First-principles data

According to GGA-PBEsol, Y2ZrO5 (space group Pnma) has a largest O–ligand distance in the first coordination shell of 2.358 Å.
At the LDA level, 1T-TiS2 (space group P-3m1) shows a density of electronic states g(E) within roughly 0.2 eV on either side of the Fermi level of 0.225 states/eV per atom and an average Fermi velocity of 3.831 10⁵ m/s.
At the GGA-PBEsol level, tin(IV) sulfide (space group P4_2/mnm) shows a mass density of 4.352 g/cm^3, an average nearest-neighbour interatomic distance of 2.514 Å, a lattice constant a of 6.079 Å, a c-axis length of 3.775 Å and a ⟨d⟩ from the S site to its 3 NNs of 2.555 Å. When SnS2 (hexagonal, P-3m1) is measured, the density is 4.5 g/cm³.
According to PBE0@PBE, Sr2HfSnO6 (space group I4/m) (under uniaxial strain of -1% in the [110] direction) has a theoretical bandgap of 6.4 eV.
At the GGA-PBEsol level, InAlN2 (space group R-3m) (ε_biax = -0.5% in the (0001) plane) shows an atomic volume of 10 Å³/atom.
At the HSE level, K2PdBr3Cl (space group Amm2) shows a theoretical bandgap of 2.6 eV.
At the HSEsol level, AlBN2 (space group P-6m2) shows a theoretical direct band gap of 4.258 eV.
At the r2SCAN+SOC level, a 2D form of lead(II) selenite (under an in-plane biaxial strain of +1.5%) shows a VBM depth below vacuum of 6.3 eV.
At the LDA level, BaSrCoNiO5 (space group Pmmm) (at 2 GPa) shows an atomic volume of 12 Å³/atom.
At the GGA-PBE level, yttrium(III) hydride (space group Fm-3m) shows a density of electronic states g(E) within roughly 0.2 eV on either side of the Fermi level of 0.080 states/eV per atom.
At the r²SCAN level, B3Al2P3As2 (space group Imm2) shows an atomic volume of 16 Å³/atom.
According to LDA, Hf2Ti3N5 (space group C2/m) has a theoretical bandgap of 0.0 eV.
At the PET-OMat-S (machine-learned potential) level, V4NbC5 (space group I4/mmm) (remark: without LO-TO splitting) shows a highest phonon wavenumber at q = 0 (without LO–TO splitting) of 681 cm-1.
According to GGA-PBEsol, WCrCN (space group I-4m2) (2 GPa) has an atomic volume of 9 Å³/atom.
According to HSE, anatase-type stannic oxide has a theoretical bandgap of 3.3 eV. When SnO2 (P42/mnm) is measured, the optical gap is 3.63 eV (powder, diffuse reflectance).
According to GGA-PBEsol, silver(I) selenide (space group Pn-3m) (remark: without LO-TO splitting) has a highest phonon wavenumber at q = 0 (without LO–TO splitting) of 275 cm-1.
At the RPBE level, CdZn3Te4 (space group Cm) (ε_biax = -0.75% in the (001) plane) shows an electron effective mass of 0.08 m_0.
At the SevenNet-l3i5 (machine-learned potential) level, Sr3HfTi2O9 (space group P4/mmm) shows a lowest ω_opt(Γ) (< 0 if imaginary) of -196.7 cm-1.
At the GGA-PBE level, SrAg2Hg (space group Cmcm) (under uniaxial strain of +2.4% in the [001] direction) shows a lattice constant a of 4.795 Å, a b-axis length of 11.18 Å, a c-axis length of 7.613 Å, a mass density of 8.202 g/cm^3, an average nearest-neighbour interatomic distance of 2.997 Å and a shortest bond length from Sr to its first coordination sphere of 3.302 Å.
According to GGA-PBE, IrCo2NiSi4 (space group Pm) (remark: doubtful: it includes the strain energy of another functional's geometry) has an enthalpy of formation of -0.5 eV/atom.
According to GGA-PBE, antifluorite dilithium telluride (under uniaxial strain of +2.25% in the [001] direction) has a mass density of 3.361 g/cm^3, an average nearest-neighbour interatomic distance of 2.832 Å, a shortest bond length from Li to its first coordination sphere of 2.832 Å, a largest Li–ligand distance in the first coordination shell of 2.832 Å and a ⟨ε⊥⟩ of -0.548 %. As measured, unstrained Li2Te (fluorite, Fm-3m) has a density of 3.39 g/cm³ (X-ray).
At the PBE+U level, KNiVO4 (space group R-3) shows an atomic volume of 16 Å³/atom.
According to GGA-PBE, ZrW2TaSi8 (space group C222) has a density of electronic states g(E) within roughly 0.4 eV on either side of the Fermi level of 0.327 states/eV per atom.
At the GGA-PBE level, C2Si3 (space group R3m) shows a density of electronic states g(E) within roughly 0.2 eV on either side of the Fermi level of 0.237 states/eV per atom.
At the GW (G₀W₀@LDA) level, GaAl2AsSb2 (space group Cm) shows a theoretical bandgap of 1.3 eV.
At the r²SCAN level, Au (space group Fm-3m) shows a bulk modulus of 156 GPa. When it is measured, the bulk modulus is 165 GPa.
According to GGA-PBE, CuAu-ordered Ga2AsSb (space group P-4m2) (+1% uniaxial strain along [001]) has an atomic volume of 27 Å³/atom.
According to PBE+U, NaAgCrO3 (space group Fddd) has an atomic volume of 12 Å³/atom.
At the GGA-PBEsol level, Nb2Mo4Co7 (space group R3m) shows a magnetic moment of 0.1 μ_B/atom.
At the r²SCAN level, FeNi (space group R-3m) shows a magnetic moment of 1.7 μ_B/atom. Experimentally, FeNi (alloy, Fm-3m) has a saturation moment per atom of 1.64 μB (magnetic induction).
According to PET-OMat-S (machine-learned potential), Zn2SeTe (space group R3m) (+1% biaxial strain in the (0001) plane) (remark: without LO-TO splitting) has a highest phonon wavenumber at q = 0 (without LO–TO splitting) of 196 cm-1.
At the GGA-PBE level, rocksalt lead sulphide (initial structure: rock salt) shows a longitudinal sound velocity vl (polycrystalline) of 3.535 km s⁻¹, an isotropic aggregate VS of 2.011 km s⁻¹ and a Debye temperature (elastic) of 220.4 K. In experiments on it, the longitudinal speed of sound is 3.77 km/s (galena, mean value for mineral), the transverse speed of sound is 1840 m/s (cubic, 298 K) and the Debye temperature is 229 K (rock salt, 300 K).